{"formula": "HfRuTe4", "sg": "Pnma, #62", "case": "(100) surface", "xc": "r2SCAN+rVV10", "ionization energy [eV]": 5.08}
{"formula": "BaCN2", "sg": "R-3m, #166", "xc": "r2SCAN+rVV10", "average volume per atom [Å^3/atom]": 16.1}
{"formula": "LiSrYMg3N4", "sg": "Pc, #7", "xc": "PBE0", "calculated min. direct gap [eV]": 3.83, "calculated Eg (with SOC) [eV]": 3.82, "ρ [g/cm3]": 3.94, "energy above the convex hull of competing phases [meV/atom]": 60}
{"formula": "AgTaMoS4", "sg": "Pmma, #51", "xc": "HSE06", "calculated bandgap [eV]": 0.83}
{"formula": "NiB4", "sg": "R-3m, #166", "case": "(11-23) surface, treated as non-magnetic", "xc": "r2SCAN", "γ_surf [J m-2]": 2.18}
{"formula": "Rb4MgO3", "sg": "P21/c, #14", "xc": "r2SCAN+rVV10", "enthalpy of formation [eV/atom]": -1.55}
{"formula": "GaTi15O32", "sg": "Pm", "xc": "r2SCAN+U", "average volume per atom [Å^3/atom]": 11.5}
{"formula": "Sc3Zr6Hg4B16", "sg": "P-3m1, #164", "xc": "r2SCAN", "weighted surface energy of the Wulff shape [J m-2]": 0.81, "dominant facet family's share of the equilibrium crystal shape (ECS) area [%]": 77, "Wulff shape flatness": 7.03, "equilibrium crystal shape (ECS) elongation": 1}
{"formula": "SrCu2GeSe4", "sg": "P3121, #152", "xc": "the study of doping limits (r2SCAN, against HSE06's band edges)", "Fermi-level limit for hole doping, measured upward from the top of the valence band [eV]": -0.10, "upper limit of the Fermi level under n-type doping, measured down from the CBM [eV]": 0.95}
{"formula": "ZnAl2", "sg": "P-3m1, #164", "case": "(0001) surface", "xc": "r2SCAN", "γ_surf [J m-2]": 0.76}
{"formula": "Ca3V2H4Si2O8", "sg": "P-1, #2", "xc": "r2SCAN", "ρ [g/cm3]": 3.07, "energy above the convex hull of competing phases [meV/atom]": 212, "atomization energy per atom [eV/atom]": 5.16}
{"formula": "AgVF6", "sg": "C2/m, #12", "case": "compare: structure", "xc": "RPBE", "RPBE equilibrium volume [Å^3/atom]": 19.78, "ΔEf (RPBE) [eV/atom]": -2.317}
{"formula": "ScHf3C3N", "sg": "Pm-3m, #221", "xc": "r2SCAN", "net magnetization [Bohr magnetons per atom]": 0.00}
{"formula": "CrTiTaO6", "sg": "Cmm2", "xc": "r2SCAN+U", "modulus of rigidity (G) [GPa]": 118, "Young modulus [GPa]": 303}
{"formula": "CsZr18Se20", "sg": "Pmm2, #25", "xc": "r2SCAN", "net magnetization [Bohr magnetons per atom]": 0.00}
{"formula": "YSe", "sg": "R3m", "xc": "r2SCAN", "calculated bandgap [eV]": 0.00, "expt.": "YSe (Fm-3m): band gap 0 eV (a metal, no gap)"}
{"formula": "PtZrO4", "sg": "P-421m", "xc": "HSE06", "calculated min. direct gap [eV]": 2.90}
{"formula": "Ti3O5", "sg": "C2/m, #12", "xc": "r2SCAN+U", "modulus of rigidity (G) [GPa]": 58, "Young modulus [GPa]": 153}
{"formula": "perovskite CdHfO3", "xc": "HSE06", "calculated bandgap [eV]": 4.05}
{"formula": "TlCu14In7Ga6O28", "sg": "P-3", "case": "temperature: 300, carriers: electrons, doping: 19", "xc": "AMSET in r2SCAN", "AMSET-calculated electron mobility μe at 300 K [cm² V⁻¹ s⁻¹]": 94, "Seebeck coefficient calculated with AMSET at 300 K and an electron concentration of 10¹⁹ cm⁻³ [uV/K]": -196, "maximum n-type power factor at 300 K (AMSET) [μW/(cm K²)]": 5.1}
{"formula": "Li2ZnGeSe4", "sg": "I-4, #82", "xc": "r2SCAN+rVV10", "average volume per atom [Å^3/atom]": 23.0, "expt.": "Li2ZnGeSe4 (Pc): volume 23.15 Å³/atom (296 K, diffraction)"}
{"formula": "Ti3WC4", "sg": "P63mc, #186", "case": "dilute Cu impurity", "xc": "r2SCAN", "enthalpy of dissolution per Cu atom [eV]": 3.14, "enthalpy of solution of Cu at saturation [eV]": 3.14, "V(cell with one Cu solute) − V(pristine cell) [Å³]": 8.8, "excess of the dissolution enthalpy at saturation over its element-referenced value [eV]": 0.00}
{"formula": "MgZrAl2", "sg": "P4/mmm, #123", "xc": "r2SCAN", "ρ [g/cm3]": 3.84, "energy above the convex hull of competing phases [meV/atom]": 53, "atomization energy per atom [eV/atom]": 4.05, "D(EF) [per eV per atom]": 0.27}
{"formula": "Zr2NiAlSi3Te2", "sg": "C2221, #20", "xc": "r2SCAN", "ρ [g/cm3]": 5.81, "atomization energy per atom [eV/atom]": 4.95, "D(EF) [per eV per atom]": 0.247}